First-principles data

MgCdPd3Si [R3m, rhombohedral] was studied in r²SCAN, where its near-Fermi-level density of states (DOS, window half-width ≈ 0.2 eV) equals 0.195 states/eV per atom.
EuPtAgGe2 [I-4m2, tetragonal] was studied in r²SCAN (remark: not the ground state), where its near-Fermi-level density of states (DOS, window half-width ≈ 0.2 eV) equals 0.959 states/eV per atom, its spin polarization around the Fermi energy equals 52.42 %, its Hill shear modulus equals 36.57 GPa, its Young's modulus (Voigt–Reuss–Hill average) equals 97.10 GPa, its single-crystal elastic constant C11 equals 149.2 GPa and its single-crystal elastic constant C12 equals 44.85 GPa.
Within OFR2, Zr3In2Al [P4/mmm] is found to have a near-Fermi-level density of states (DOS, window half-width ≈ 0.2 eV) of 0.694 states/eV per atom.
As measured, HfTe2 (CdI2 type, P-3m1) at ambient pressure has a = 3.951, c = 6.659 Å. CdI2-type HfTe2 (at a pressure of 1.5 GPa) was studied in r²SCAN+D3(BJ), where its cell parameter a equals 3.929 Å, its lattice constant c equals 6.561 Å, its crystal density equals 8.209 g/cc, its average nearest-neighbor distance ⟨d_NN⟩ equals 2.865 Å, its shortest Hf nearest-neighbour distance equals 2.865 Å and its longest Hf–X distance (X = first-shell neighbor) equals 2.865 Å.
Within r²SCAN, Hf2RuRh [P4/mmm] is found to have a ρ_ph(300 K) in the ab plane of 20.93 micro-ohm cm, a phonon-limited electrical resistivity ρ_c at 300 K of 19.39 micro-ohm cm, an e-ph coupling constant of 0.480 and an electron mean free path at 300 K of 6.346 nm.
Ba2TiSnO6 [Fm-3m, cubic] was studied in PBEsol (remark: without LO-TO splitting), where its highest phonon wavenumber at q = 0 (without LO–TO splitting) equals 752 1/cm.
LiLuC2O6 [R-3, rhombohedral] (+0.8% [0001] uniaxial strain) was studied in r²SCAN (remark: without LO-TO splitting), where its highest phonon wavenumber at q = 0 (without LO–TO splitting) equals 1447 1/cm.
Ir4Co [I4/m, tetragonal] was studied in HSE06, where its total magnetic moment per atom equals 0.50 μ_B/atom.
ordered Cs0.2K0.8H [C2/m, monoclinic] (under biaxial strain of -1% in the (001) plane) was studied in r²SCAN (remark: without LO-TO splitting), where its highest phonon wavenumber at q = 0 (without LO–TO splitting) equals 773 1/cm.
Within PET-MAD-S 1.6+D3(BJ) (machine-learned potential), tetradymite-type Bi2Te2Se [R-3m] is found to have a lowest optical phonon frequency at Γ (imaginary shown as negative) of 36.98 1/cm.
Experiment gives unstrained SrCl2 (Fm-3m) a band gap of 7.5 eV (Cl K and L2). fluorite-type SrCl2 [Fm-3m, cubic] (under biaxial strain of -4.5% in the (001) plane) was studied in HSE06@PBE, where its calculated electronic band gap equals 6.43 eV.
Within PBEsol, Al2CO [P-4m2, tetragonal] is found to have a bulk elastic modulus of 156 GPa.
V5Mg [Cmmm] was studied in r²SCAN, where its lowest optical phonon frequency at Γ (imaginary shown as negative) equals 127.7 1/cm.
CaHgO2 [R-3m, rhombohedral] (+4.5% [11-20] uniaxial strain) was studied in r²SCAN, where its elastic strain energy equals 7.622 meV per atom and its tension-positive uniaxial stress equals 3.212 GPa.
CsSnH [Ama2, orthorhombic] ([010]–[100] shear strain: +2.25%) was studied in HSE06 (remark: without LO-TO splitting), where its highest phonon wavenumber at q = 0 (without LO–TO splitting) equals 1570 1/cm.
Within PBEsol, MgZn3Se3Te [R3m, rhombohedral] is found to have a volume per atom of 24.7 A^3/atom.